CrNiSe2 (space group P-3m1, No. 164), pressurized to 5 GPa
functional: HSE06
maximum spin magnetic moment on a single atom: 3.163 μ_B

Cr2TaNbO8 (space group Imm2)
functional: PBEsol
maximum spin magnetic moment on a single atom: 2.718 μ_B

B2MnSc (space group P6_3/mmc, No. 194)
functional: PBE
maximum spin magnetic moment on a single atom: 0.540 μ_B

Bi3K6NiSb2 (space group Pmmn, No. 59)
functional: PBE
maximum spin magnetic moment on a single atom: 0.000 μ_B

CeCu2LaSn2 (space group P-6m2, No. 187)
functional: r2SCAN
maximum spin magnetic moment on a single atom: 0.842 μ_B

F4KNaNi (space group Fmm2, No. 42), ε_biax = -1.5% in the (001) plane
functional: r2SCAN
maximum spin magnetic moment on a single atom: 1.695 μ_B
strain energy per atom: 3.290 meV/atom
mean in-plane stress σ∥ (positive = tensile): -2.259 GPa

IrNiO6Sr3 (space group R-3c, No. 167)
functional: PBE+U
maximum spin magnetic moment on a single atom: 1.770 μ_B
measured: ordered moment = 1.5 μB (rhombohedral chain structure (K4CdCl6-type), for Ni, 2 K, neutron powder diffraction)

GeLiO4V (space group Cmcm, No. 63)
functional: r2SCAN
maximum spin magnetic moment on a single atom: 1.840 μ_B

FeO6SbSr2 (space group C2/m, No. 12)
functional: PBE+U
maximum spin magnetic moment on a single atom: 4.290 μ_B

CoMnO7P2 (space group C2, No. 5)
functional: PBE+U
maximum spin magnetic moment on a single atom: 4.660 μ_B

VZr (space group Pm-3m, No. 221), +1.2% uniaxial strain parallel to [001]
functional: PBEsol
maximum spin magnetic moment on a single atom: 1.650 μ_B
strain energy per atom: 0.642 meV/atom
uniaxial stress σ (positive in tension): 1.016 GPa

La2FeAlO6 (space group P4/mmm)
functional: PBE
remark: doubtful
maximum spin magnetic moment on a single atom: 2.131 μ_B

BaNi2O8P2 (space group R-3, No. 148), +1.5% (10-10) biaxial strain, out-of-plane dimension fixed
functional: r2SCAN
maximum spin magnetic moment on a single atom: 1.692 μ_B
measured: unstrained BaNi2O8P2 (R-3): ordered moment = 2 μB (for Ni, 4.2 K, neutron diffraction)

Ca2NiO7Sn2 (space group P-42_1m, No. 113)
functional: PBE+U
maximum spin magnetic moment on a single atom: 1.770 μ_B

K2N6NiO12Sr (space group Fm-3, No. 202), pressurized to 1.5 GPa
functional: r2SCAN
maximum spin magnetic moment on a single atom: 1.465 μ_B

CoF7NiSr (space group C2, No. 5)
functional: PBE+U
maximum spin magnetic moment on a single atom: 3.250 μ_B

CdMnTe2 (space group P3m1, No. 156)
functional: PW91
remark: not the ground state
maximum spin magnetic moment on a single atom: 4.253 μ_B

manganese dibromide (MnBr2), 2D slab, +1% in-plane biaxial strain
functional: LDA (VWN)
maximum spin magnetic moment on a single atom: 4.450 μ_B

Ca2MnO6Ti (space group Fm-3m, No. 225), in the Sr2TiMnO6 lattice
functional: HSE06
maximum spin magnetic moment on a single atom: 2.853 μ_B

Ca3FeO6Ru (space group R-3c, No. 167)
functional: PBE+U
maximum spin magnetic moment on a single atom: 3.860 μ_B

O4TiV (space group P2_1/m, No. 11), [010] axis strained by -3%, remaining dimensions unchanged
functional: PBEsol
maximum spin magnetic moment on a single atom: 0.651 μ_B
strain energy per atom: 6.532 meV/atom
uniaxial stress σ (positive in tension): -4.144 GPa

vanadium(III) oxide bromide (VOBr), 2D slab
functional: PBEsol
remark: doubtful
maximum spin magnetic moment on a single atom: 1.477 μ_B

EuHfKMoO6 (space group F-43m, No. 216)
functional: HSE06
remark: doubtful
maximum spin magnetic moment on a single atom: 6.856 μ_B

F4MnPt (space group I4/mcm, No. 140)
functional: r2SCAN
maximum spin magnetic moment on a single atom: 4.640 μ_B

Mn5P4V (space group Cmc2_1, No. 36)
functional: PBE
maximum spin magnetic moment on a single atom: 2.510 μ_B

AgFeSiO4 (space group Pnma)
functional: PBE+U
maximum spin magnetic moment on a single atom: 4.300 μ_B

Mn2P2S3Se3 (space group R3)
functional: r2SCAN+rVV10
maximum spin magnetic moment on a single atom: 4.376 μ_B
measured: MnPS1.5Se1.5 (alloy, layered rhombohedral, MnPSe3 type, R-3): ordered moment = 4.37 μB (for Mn, 15 K, neutron magnetic PDF)

Cl2CuFV (space group C2/m, No. 12), pressurized to 1.5 GPa
functional: PBEsol
remark: doubtful: it relaxed to a cell whose proportions differ from the given one's by over 8%
maximum spin magnetic moment on a single atom: 2.313 μ_B

MnNa5O5 (space group C2/c, No. 15), ferromagnetic configuration
functional: PBEsol
maximum spin magnetic moment on a single atom: 1.793 μ_B

Cr2O10TlV2 (space group C2/m, No. 12)
functional: PBE+U
maximum spin magnetic moment on a single atom: 1.950 μ_B

CaCr4S8 (space group R-3m, No. 166), ferromagnetic configuration
functional: HSEsol
maximum spin magnetic moment on a single atom: 2.998 μ_B

PbFe2ZrO6 (space group R3)
functional: r2SCAN
maximum spin magnetic moment on a single atom: 3.990 μ_B